compound; space group; case; functional; remark; result; expt.
Ca8PtIn2; C2/m; (001) surface, 20.2 Å film; PBEsol; -; density of states within about 0.2 eV of the Fermi level 0.977 states/eV per atom; -
Rb2HOBr; P21/m; (010) surface, 8.8 Å film; LDA; -; theoretical band gap 3.03 eV; -
cubic Hf6 N2 Ti1 Zr1; Fm-3m; -; WC; doubtful: it includes the strain energy of another functional's geometry; energy of mixing from Hf3ZrN and Hf3TiN in the Pm-3m structure 7.816 meV/atom; -
TaNbMo4P6; P-6m2; Sb substituting for P (next to 3 Mo and 3 Ta), 1 in 18; HSE12s; -; density of states within about 0.4 eV of the Fermi level 0.373 states/eV per atom; -
rock-salt ZnO; Fm-3m; Na substituting for Zn, 1 in 27; PET-OMat-S+D3(BJ) (machine-learned potential); -; substitution energy -0.59 eV; -
orthorhombic Cd8 S7 Se1; Pmm2; Mn incorporated on the Cd sublattice (MnCd) (site 2 of 6), 1-in-16 replacement; PBEsol+DMFT; -; "largest lasting moment of a d shell in the paramagnet 4.789 μB; largest instantaneous moment of a d shell 4.811 μB"; -
Y9ZnGa2; Cmmm; -; r²SCAN; -; volume 28.4 Å³ per atom; -
Ti3GaN; P4/mbm; (100) surface, 11.3 Å film; SG4; -; density of states within about 0.2 eV of the Fermi level 0.976 states/eV per atom; -
tetragonal La1 Mg1 Si2(110) surface; I41/amd; 4.5 Å thin film; vdW-DF; doubtful: it includes the strain energy of another functional's geometry; surface energy 1.02 J/m²; -
hexagonal Sn1 Ti2; P63/mmc; Pd incorporated on the Sn sublattice (PdSn), 25% Pd doping; HSE06; -; density of states within about 0.4 eV of the Fermi level 0.830 states/eV per atom; -
hexagonal In2 Pt3; P63/mmc; Ni incorporated on the Pt sublattice (NiPt), 1-in-24 replacement; HSE06; -; density of states within about 0.4 eV of the Fermi level 0.161 states/eV per atom; -
monoclinic La1 Ni1 S3 Sc1(010) surface; P21/m; 5.6 Å thin film; PBEsol; -; ionization energy 3.86 eV; -
corundum-type Ga2O3; -; Re incorporated on the Ga sublattice (ReGa), 1-in-16 replacement; LDA; -; net spin moment of the cell 2.074 μB; -
orthorhombic V13 W3; Amm2; -; MS1; -; density of states within about 0.4 eV of the Fermi level 1.412 states/eV per atom; -
hashemite (BaCrO4); -; (100) surface, 13.5 Å thin film; r²SCAN+rVV10+SOC; -; theoretical smallest direct gap 2.944 eV; bulk BaCrO4 (Pnma): optical gap 2.63 eV (at an unstated temperature)
Ba2 Co1 N2; -; (001) film, about 13 Å thick, orientation given in the ordered crystal's axes, with phosphorus in place of the outermost nitrogen; HSE06; doubtful; theoretical band gap 0.30 eV; -